Formula  Space group  System  Functional  Remark  Result  measured
LaTe (lanthanum monotelluride)  P6$_{3}$/mmc  -  PET-MAD-S 1.6 (machine-learned potential)  -  mean atomic volume 35.0 Å³ per atom  LaTe (Fm-3m): volume 32.91 Å³/atom (diffraction)
AlB$_{3}$N$_{4}$  Pmm2  at 3 gigapascals  MACE-MPA-0+D3(BJ) (machine-learned potential)  -  mean atomic volume 9.4 Å³ per atom  -
B2 CoAl  Pm-3m  +0.5% biaxial strain in the (001) plane  PBE  without LO-TO splitting  highest Γ-point phonon frequency 324 cm⁻¹  -
MgMnTe2  P3m1  -  PET-OMat-S (machine-learned potential)  -  formation energy per atom -0.49 eV atom⁻¹  -
CsNiAlF6  Imma  -  PBE+U  -  mean atomic volume 14.8 Å³ per atom  -
TaMo  Cmmm  under +3.6% shear between [100] and [010]  PBE  -  density of states within about 0.2 eV of the Fermi energy 0.718 states/eV per atom; average v$_{F}$ 6.548 10⁵ m/s; total energy per atom referenced to zero strain 3.344 meV/atom; shear component of the stress tensor 1.907 GPa  -
Ni4SiGe3  Pm  -  PBE  -  density of states within about 0.2 eV of the Fermi energy 0.296 states/eV per atom  -
Pt$_{10}$GaAlP$_{2}$  Pmmm  uniaxially strained by -1.5% along [100]  PBEsol  -  calculated band gap 0.00 eV  -
MoCrSi$_{2}$S$_{2}$  P2/m  -  PBEsol  not the ground state  mean atomic volume 16.2 Å³ per atom  -
NiPd  R$\bar{3}$m  -  WC  -  magnetic moment 0.52 Bohr magnetons per atom  -
Sn$_{3}$GeO$_{8}$  Pmmm  -  PBEsol  -  calculated minimum direct energy gap 0.714 eV  -
LiNbO$_{3}$ (LN)  R3m  -  TPSS  -  calculated minimum direct energy gap 3.868 eV  LiNbO3 (R3c): smallest direct gap 4.3 eV (single crystal, 298 K, direct transition)